Calculated properties

## monoclinic NiTa2Se6 (C2/m), at 1.5 GPa
rVV10 results
average volume per atom: 22 Å^3/atom

## monoclinic ZrTiMn2Co2 (Pc)
GGA-PBEsol results
average volume per atom: 13 Å^3/atom

## triclinic C6H8B2O4 (P-1), +1.2% biaxial strain in the (010) plane
PET-MAD-S 1.6+D3(BJ) (machine-learned potential) results
average volume per atom: 9 Å^3/atom
observed: unstrained C6H8B2O4 (P-1): volume = 9.30 Å³/atom (293 K, diffraction)

## rock-salt vanadium(III) nitride
rSCAN results
average volume per atom: 9 Å^3/atom
observed: volume = 8.82 Å³/atom (293 K, diffraction)

## LaFe4Al8 (I4/mmm), -1.5% biaxial strain in the (001) plane
r²SCAN+rVV10 results
remark: doubtful
average volume per atom: 15 Å^3/atom

## NiAs-type aluminium arsenide (P63/mmc), -1% biaxial strain in the (0001) plane
GGA-PBEsol results
average volume per atom: 18 Å^3/atom
observed: unstrained AlAs (F-43m): volume = 22.67 Å³/atom (diffraction)

## C6F15P (R-3), at 6 GPa
r²SCAN+D3(BJ) results
average volume per atom: 10 Å^3/atom
observed: C6F15P (R-3) at ambient pressure: volume = 12.85 Å³/atom (100 K, diffraction)

## orthorhombic Zr4CN (Cmmm)
MACE-MPA-0 (machine-learned potential) results
average volume per atom: 17 Å^3/atom

## cubic germanium(II) telluride (Fm-3m), at 8 GPa
r²SCAN+SOC results
average volume per atom: 24 Å^3/atom
observed: GeTe (Fm-3m) at ambient pressure: volume = 27.16 Å³/atom (diffraction)

## trigonal PbAs4Se7 (P-3m1)
SCAN+rVV10 results
average volume per atom: 24 Å^3/atom

## Rh3Ni4 (C2/m)
r²SCAN results
average volume per atom: 12 Å^3/atom

## MoAu4Ni3 (I4/mmm), at 6 GPa
EAM (force field) results
average volume per atom: 14 Å^3/atom

## tetragonal FeNi2Ga (P4/mmm), at 5 GPa
SevenNet-l3i5 (machine-learned potential) results
average volume per atom: 12 Å^3/atom

## monoclinic Sr2Zr3O8 (C2/m), at 4 GPa
SevenNet-0+D3(BJ) (machine-learned potential) results
average volume per atom: 15 Å^3/atom

## tetragonal BaSrYVO6 (I-4)
HSE06 results
average volume per atom: 14 Å^3/atom

## monoclinic BaMg2Si2O7 (C2/c)
r²SCAN+D3(BJ)-ATM+SOC results
average volume per atom: 13 Å^3/atom
observed: volume = 13.19 Å³/atom (diffraction)